Simulation summary

When trigonal Sc2Ge2S5 in P-3m1, No. 164 is calculated with DFT-LDA, the computed E_gap is 0.7 eV. When orthorhombic YNbCoZn in Amm2, No. 38 is calculated with revPBE, the computed E_gap is 0.0 eV. When Si3C5 in Cm is calculated with GFN1-xTB (tight binding) (remark: doubtful: it relaxed to a cell whose proportions differ from the given one's by over 8%), the computed E_gap is 0.0 eV. When trigonal In2Ge2O5 in P-3m1, No. 164 (on the lattice of Sc2Ge2O5) is calculated with r²SCAN+rVV10, the computed E_gap is 0.8 eV. When cubic CsSnBr3 in Pm-3m is calculated with DFT-LDA, the computed E_gap is 0.2 eV. When rhombohedral Zn2AsBr in R3m, No. 160 (+2.25% uniaxial strain along [11-20], other dimensions held) is calculated with HSE06 hybrid DFT (remark: doubtful: the step to a band edge, which was taken from another method's bands, may not hold here), the computed E_gap is 0.0 eV. We ran GGA-PBEsol on tetragonal Pb2ZrNbO6 in P4mm, No. 99 (+2.4% biaxial strain in the (001) plane, other dimensions held) and found that its computed E_gap is 0.0 eV. When tetragonal KMgSb in P4/nmm, No. 129 (-3% biaxial strain in the (001) plane) is calculated with TASK, the computed E_gap is 2.7 eV. We ran rev-vdW-DF2 on NbW2ReS8 in Pmm2 (-2.4% biaxial strain in the (010) plane) and found that its computed E_gap is 0.0 eV. When alpha-ditantalum carbide in P-3m1, No. 164 (+2.4% biaxial strain in the (0001) plane, other dimensions held) is calculated with r2SCAN meta-GGA, the computed E_gap is 0.0 eV. Experimentally, unstrained Ta2C (P-3m1) has a band gap of 0 eV (a metal, no gap). We ran GGA-PBEsol on tetragonal titanium(IV) oxide (TiO2) in P42/nmc, No. 137 (at 10 GPa) and found that its computed E_gap is 2.4 eV. Experimentally, TiO2 (phase not stated) at ambient pressure has a band gap of 3.2 eV (bulk). We ran PBE0@PBE on rutile tin(IV) oxide in P42/mnm, No. 136 and found that its computed E_gap is 3.1 eV. When it is measured, the band gap is 3.6 eV (300 K, optical).